Simulation summary

formula  symmetry  system  observed  functional  remark  result
PbRuO3S  Amm2  -  -  SevenNet-l3i5 (machine-learned potential)  -  minimum optical phonon frequency ω_min at the Γ point (imaginary modes negative) -31.44 1/cm
Hg2ZnS3  I-4m2  -  -  PET-OMat-S+D3(BJ) (machine-learned potential)  -  minimum optical phonon frequency ω_min at the Γ point (imaginary modes negative) 20.55 1/cm
Ba2ScTaO6  #123  -  -  PET-OMat-S (machine-learned potential)  -  minimum optical phonon frequency ω_min at the Γ point (imaginary modes negative) -110.4 1/cm
PdCoSi4  #123  -  -  PET-OMAD-S (machine-learned potential)  -  minimum optical phonon frequency ω_min at the Γ point (imaginary modes negative) 145.2 1/cm
InGaPAs  #25  +0.75% biaxial strain in the (001) plane  -  PBE  -  minimum optical phonon frequency ω_min at the Γ point (imaginary modes negative) 66.04 1/cm
MoSe2  -  2D sheet, +1% biaxial strain in its plane  -  revPBE  -  minimum optical phonon frequency ω_min at the Γ point (imaginary modes negative) 153.9 1/cm
ordered PbS0.5Se0.5  #166  +1.5% biaxial strain in the (0001) plane  -  PBE  -  minimum optical phonon frequency ω_min at the Γ point (imaginary modes negative) -27.68 1/cm
GeSi4C  Imm2  -  -  PET-OMat-S (machine-learned potential)  -  minimum optical phonon frequency ω_min at the Γ point (imaginary modes negative) 119.2 1/cm
ordered GaP0.5Sb0.5  #115  +1% biaxial strain in the (001) plane  -  PBEsol  -  minimum optical phonon frequency ω_min at the Γ point (imaginary modes negative) 73.44 1/cm
MnGa2SiO6  #187  -  -  PET-OMat-S (machine-learned potential)  -  minimum optical phonon frequency ω_min at the Γ point (imaginary modes negative) -76.96 1/cm
TlPbI3  Pm-3m  -  -  PET-OMAD-S (machine-learned potential)  -  minimum optical phonon frequency ω_min at the Γ point (imaginary modes negative) -45.29 1/cm
SbVC2  -  2D sheet  -  optB88-vdW  -  minimum optical phonon frequency ω_min at the Γ point (imaginary modes negative) 103.2 1/cm
Ta2MoHg  #225  at 8 GPa  -  PET-OMat-S (machine-learned potential)  -  minimum optical phonon frequency ω_min at the Γ point (imaginary modes negative) 114.7 1/cm
Ir2ZnB2  #139  -3.6% biaxial strain in the (001) plane  -  revPBE  -  minimum optical phonon frequency ω_min at the Γ point (imaginary modes negative) 125.2 1/cm
rutile TiO2  #136  -  -  PBEsol  doubtful  minimum optical phonon frequency ω_min at the Γ point (imaginary modes negative) 83.88 1/cm
matlockite-type SrFBr  -  -3% uniaxial strain along [110]  unstrained SrFBr (P4/nmm): refractive index 1.711 (powder, at 589 nm, along c, grain immersion in white light)  PBE  -  minimum optical phonon frequency ω_min at the Γ point (imaginary modes negative) 78.29 1/cm; mean electronic dielectric constant ε∞ 3.148; directionally averaged long-wavelength refractive index 1.774